At the HSE level, B27 titanium monosilicide shows a volume of 15 Å³/atom. At the r²SCANh level, orthorhombic Sn₂Ga₂S₅ (Pna2₁) shows a volume of 24 Å³/atom. When it is measured, the volume is 23.33 Å³/atom (diffraction). At the optB86b-vdW level, orthoferrite YFeO₃ shows a volume of 11 Å³/atom. Experimentally, it has a volume of 11.19 Å³/atom (diffraction). According to B3LYP, HoPt2 (Fd-3m) has a volume of 19 Å³/atom. When it is measured, the volume is 18.23 Å³/atom (diffraction). According to PBE0, orthorhombic RhCeAs (Pnma) has a volume of 21 Å³/atom. In the lab, it shows a volume of 19.92 Å³/atom (diffraction). According to GGA-PBE, monoclinic CdBi₂S₄ (C2/m) has a volume of 26 Å³/atom. At the PBE0 level, D0a Ni₃Nb shows a volume of 12 Å³/atom. When it is measured, the volume is 12.44 Å³/atom (diffraction). At the GGA-PBEsol level, C14 Laves phase NbFe2 (P63/mmc) shows a volume of 12 Å³/atom.